Compound	Space group	lab value	Functional	Remark	Result
SrCuTaS4	P21/m	-	r²SCAN+rVV10	-	calculated direct gap Eg^dir 2.18 eV; calculated band gap in the presence of spin-orbit coupling 2.12 eV
barentsite (Na7Al(CO3)2(HCO3)2F4)	-	-	GW (G0W0 from r²SCAN)	-	calculated direct gap Eg^dir 9.20 eV; quasiparticle residue at the top of the valence band 0.82; Z factor at the conduction band edge 0.89
orthorhombic Cs2SiAs2	Ibam	-	HSE06	-	calculated direct gap Eg^dir 2.23 eV; calculated band gap in the presence of spin-orbit coupling 1.78 eV
EuBeH4	Pnma	-	HSE06	-	calculated direct gap Eg^dir 1.87 eV
moschelite (mercury(I) iodide)	I4/mmm	band gap 2.37 eV (at 300 K, by optical absorption, on a single crystal)	HSE06	-	calculated direct gap Eg^dir 2.63 eV; calculated band gap in the presence of spin-orbit coupling 2.12 eV; calculated direct band gap with SOC 2.49 eV
RaPb(SO4)2	Pmc21	-	HSE06	-	calculated direct gap Eg^dir 6.17 eV; calculated band gap in the presence of spin-orbit coupling 5.40 eV; calculated direct band gap with SOC 5.40 eV
trigonal BaPdNpO6	P-31c	-	HSE06	-	calculated direct gap Eg^dir 2.87 eV
rhombohedral SnGe6Te8	R-3	-	HSE06	-	calculated direct gap Eg^dir 0.50 eV; calculated band gap in the presence of spin-orbit coupling 0.23 eV; calculated direct band gap with SOC 0.46 eV
monoclinic Ni(IO3)2·4H2O	P2_1/c	-	HSE06	-	calculated direct gap Eg^dir 5.01 eV; calculated band gap in the presence of spin-orbit coupling 4.86 eV
monoclinic V2MoF8	C2/m	-	HSE06	-	calculated direct gap Eg^dir 0.37 eV
orthorhombic La3BiO4Se3	Amm2	-	HSE06	-	calculated direct gap Eg^dir 2.27 eV; calculated band gap in the presence of spin-orbit coupling 1.95 eV; calculated direct band gap with SOC 2.09 eV
rhombohedral RbLiHg2Cl6	R-3	-	HSE06	-	calculated direct gap Eg^dir 3.90 eV; calculated band gap in the presence of spin-orbit coupling 3.85 eV; calculated direct band gap with SOC 3.86 eV
trigonal LiAgTc2O8	P-3m1	-	HSE06	-	calculated direct gap Eg^dir 3.57 eV; calculated band gap in the presence of spin-orbit coupling 3.50 eV
La2HfN2S2	I4/mmm	-	r²SCAN	-	calculated direct gap Eg^dir 1.23 eV; calculated band gap in the presence of spin-orbit coupling 1.01 eV
trigonal SrSnV2O8	P-3m1	-	HSE06	-	calculated direct gap Eg^dir 4.98 eV; calculated band gap in the presence of spin-orbit coupling 4.83 eV; calculated direct band gap with SOC 4.98 eV
triclinic C14H28Al4B2Br14N4	P-1	-	HSE06	-	calculated direct gap Eg^dir 3.64 eV; calculated band gap in the presence of spin-orbit coupling 3.63 eV
trigonal RbTlMo2O8	P-3m1	-	r²SCAN	-	calculated direct gap Eg^dir 3.65 eV; calculated band gap in the presence of spin-orbit coupling 3.67 eV
orthorhombic Nd3N2SeBr	Pnma	-	HSE06	4f levels left out	calculated direct gap Eg^dir 1.84 eV
monoclinic Mn3O4F2	C2/m	-	HSE06	-	calculated direct gap Eg^dir 2.00 eV
trigonal Ba3Y2WO9	P-3m1	-	GW (G0W0 from r²SCAN)	-	calculated direct gap Eg^dir 4.50 eV; quasiparticle residue at the top of the valence band 0.76; Z factor at the conduction band edge 0.81; calculated band gap in the presence of spin-orbit coupling 4.35 eV; calculated direct band gap with SOC 4.43 eV
orthorhombic MgNiGeO4	Imma	-	r²SCAN+U	-	calculated direct gap Eg^dir 3.09 eV
KPbAsF6	P3	-	HSE06	-	calculated direct gap Eg^dir 6.68 eV; calculated band gap in the presence of spin-orbit coupling 5.52 eV; calculated direct band gap with SOC 6.23 eV
orthorhombic FeAlF5	Immm	-	HSE06	-	calculated direct gap Eg^dir 4.62 eV
Rb3KTl2Br6	C2/m	-	r²SCAN+rVV10	-	calculated direct gap Eg^dir 3.99 eV; calculated band gap in the presence of spin-orbit coupling 3.76 eV